DFT results

GGA-PBE predicts that the (112̄0) surface plane of trigonal Ga₃PAsSb in P3m1, #156 (4.1 Å film) has an E_vac − E_CBM of 3.72 eV.

PET-OMat-S (machine-learned potential) predicts that trigonal SrCdSnH₂ in P3m1, #156 has an enthalpy of formation of -0.28 eV per atom.

RPBE+D3 gives trigonal GeSi₃C₃Sn in P3m1, #156 an electronic density of states near the Fermi level (within about 0.4 eV) of 0.143 states/eV per atom.

GGA-PBE predicts that the point defect Mg_In in cubic In₂Ge₂O₇ (1 in 8) has a substitution energy of -0.87 eV.

r²SCAN predicts that the point defect Fe_Si (site 2 of 2) in orthorhombic ordered Ge₀.₂₅Si₀.₇₅O₂ in Immm, #71 (1 in 9) has a M_tot per cell of 2 Bohr magnetons and a maximum site-projected spin moment of 1.568 Bohr magnetons.

PBE0 predicts that trigonal CdZnSSe in P3m1, #156 has a calculated largest energy gap near the Fermi level of 2.409 eV and a calculated occupied-unoccupied gap of 2.409 eV. When Cd0.5Zn0.5S0.5Se0.5 (wurtzite, P63mc) is measured, the band gap is 2.43 eV (film, 300 K, optical transmission).

GGA-PBEsol gives orthorhombic Li₂La₂Si₂Ge in Cmc2₁, #36 an enthalpy of formation of -0.67 eV per atom.

MACE-MPA-0 (machine-learned potential) predicts that Ta2NbGe6 in C222 has a G_Hill of 116.3 GPa, a polycrystalline Young's modulus (Hill) of 288.5 GPa, a frequency of the highest optical mode at Γ in the computed cell of 248.2 cm-1 and an enthalpy of mixing ΔH_mix from the P3212 end members TaGe₂ and NbGe₂ of -0.504 meV per atom.

GGA-PBEsol predicts that hexagonal Ti₃Se₄ in P6₃/m, #176 has an electronic density of states near the Fermi level (within about 0.4 eV) of 0.627 states/eV per atom.

r2SCAN+SOC predicts that the neutral point defect N_C in tetragonal Zr₂CN in P4/mmm, #123 (32-atom cell) has an electronic density of states near the Fermi level (within about 0.4 eV) of 0.252 states/eV per atom.

GGA-PBEsol predicts that the neutral point defect Hᵢ in cubic Li₂Ca in Fd3̄m, #227 (24-atom cell) has a max. displacement of host atoms of 0.145 Å.

vdW-DF-cx gives the neutral point defect v_Se (next to 3 W) in trigonal NbWS₂Se₂ in P3m1, #156 (24-atom cell, from the pure elements) (remark: doubtful: it includes the strain energy of another functional's geometry) a formation energy of 3.28 eV.